Calculated properties

A (101)-oriented surface of ReCr$_2$O$_6$ (space group P4$_2$/mnm, no. 136) (8.0 Å slab) was studied in HSE06, where its calculated energy gap equals 1.61 eV. Pd$_3$Sn (space group R$\bar{3}$m, no. 166) was studied in LDA, where its calculated energy gap equals 0.00 eV. NbAs2 (space group C2/m) was studied in HSE06, where its calculated energy gap equals 0.00 eV. Experimentally, it has a band gap of 0 eV (a metal, no gap). The (100) surface of YNbSi (space group I4/mmm) (3.9 Å film) was studied in HISS, where its calculated energy gap equals 0.00 eV. Within HSE06+D3(BJ), a nanosheet of UB$_2$O$_6$ (space group C2/c, no. 15) (number of layers: 1) is found to have a calculated energy gap of 4.96 eV. A (110)-oriented surface of La$_5$Cu$_4$Zn (space group P4/mmm, no. 123) (7.6 Å slab) was studied in r²SCAN, where its calculated energy gap equals 0.00 eV. Within LDA, the (010) surface of Ga4AlAs5 (space group Cm) (4.0 Å film) is found to have a calculated energy gap of 1.69 eV. In experiments on Al0.2Ga0.8As (alloy, F-43m), the band gap is 1.76 eV (film, low temperature, -400 mV bias, photocurrent onset). Within TM, the (100) surface of Sc2Se2Te (space group Immm) (3.9 Å film) is found to have a calculated energy gap of 1.33 eV. Ga$_2$BP$_3$ (space group P3m1, no. 156) was studied in HSE06, where its calculated energy gap equals 1.58 eV. The (0001) surface of WNi3 (space group P63/mmc) (6.3 Å film) was studied in r²SCAN, where its calculated energy gap equals 0.00 eV. Within LDA, a sheet of Cu2Bi2O2SSe (space group P4mm) (2 layers) is found to have a calculated energy gap of 0.00 eV. Experimentally, bulk BiCuOS0.5Se0.5 (alloy, P4/nmm) has a band gap of 0.89 eV (infrared diffuse reflectance). SrAg$_4$Ge$_2$ (space group Cmmm, no. 65) was studied in HSE06, where its calculated energy gap equals 0.00 eV. Within mBEEF, GaSn$_2$Bi (space group I$\bar{4}$2d, no. 122) is found to have a calculated energy gap of 0.00 eV. Within HSE06, a (001)-oriented surface of scheelite LuPO$_4$ (13.7 Å slab) is found to have a calculated energy gap of 6.73 eV. When bulk LuPO4 (I41/amd) is measured, the optical gap is 8.6 eV (host exciton creation energy). Within HISS, KTaO$_3$ (space group R$\bar{3}$, no. 148) is found to have a calculated energy gap of 7.04 eV. As measured, KTaO3 (Pm-3m) has a band gap of 3.5 eV (n-type). A (11-20) film of CaCu2Al (about 10 Å thick) was studied in GGA-PBEsol, where its calculated energy gap equals 0.00 eV. Within LDA, a (110)-oriented surface of La$_4$SbSe$_2$S (space group Imma, no. 74) (9.1 Å slab) is found to have a calculated energy gap of 0.00 eV. Within r²SCAN, a (010)-oriented surface of Ca$_3$Pd$_4$Sn$_2$ (space group C2/m, no. 12) (9.0 Å slab) is found to have a calculated energy gap of 0.00 eV. Within PBEsol+SOC, Co$_2$Pt (space group I4$_1$/amd, no. 141) is found to have a calculated energy gap of 0.00 eV. ZnSnWO$_6$ (space group P$\bar{3}$1c, no. 163) was studied in evGW0@r2SCAN, where its calculated energy gap equals 4.12 eV. The (010) surface of B4P2AsSb (space group Cm) (8.4 Å film) was studied in GGA-PBEsol, where its calculated energy gap equals 0.33 eV. La$_2$AsSb (space group P4/mmm, no. 123) was studied in HISS+SOC, where its calculated energy gap equals 0.00 eV. LiCeCu$_2$P$_2$ (space group P$\bar{3}$m1, no. 164) was studied in HSEsol, where its calculated energy gap equals 0.00 eV. CuC$_2$NH$_2$Br (space group P$\bar{1}$, no. 2) was studied in HSE06+D3, where its calculated energy gap equals 2.21 eV. In$_4$AsP$_3$S$_8$Se$_8$ (space group C2, no. 5) was studied in HSE06, where its calculated energy gap equals 2.60 eV. Within GGA-PBEsol, MgLaAg$_2$ (space group P6$_3$/mmc, no. 194) is found to have a calculated energy gap of 0.00 eV. Within HISS, a (11$\bar{2}$0)-oriented surface of YZnAsO (space group R$\bar{3}$m, no. 166) (3.9 Å slab) is found to have a calculated energy gap of 2.50 eV. Experiment gives bulk YZnAsO (P4/nmm) a band gap of 1.9 eV (optical). Ba4Mg4Bi2SbAsH4 (space group Pm) was studied in r²SCAN, where its calculated energy gap equals 1.30 eV. Within HSEsol, a (010)-oriented surface of Ni$_2$Si (space group Pmmn, no. 59) (9.4 Å slab) is found to have a calculated energy gap of 0.00 eV. Experiment gives bulk Ni2Si (Pnma) a band gap of 0 eV (metallic, no gap). Within LDA, the (11-20) surface of MgZn2N2 (space group P-3m1) (5.0 Å film) is found to have a calculated energy gap of 0.00 eV. SnPbO$_3$ (space group R$\bar{3}$, no. 148) was studied in HSE03, where its calculated energy gap equals 3.91 eV. Measurements on SnPbO3 (Fd-3m) find a band gap of 2.8 eV (powder, UV-vis diffuse reflectance). Within HISS, a (11$\bar{2}$0)-oriented surface of CsKCd$_2$Sb$_2$ (space group P$\bar{3}$m1, no. 164) (4.8 Å slab) is found to have a calculated energy gap of 1.37 eV.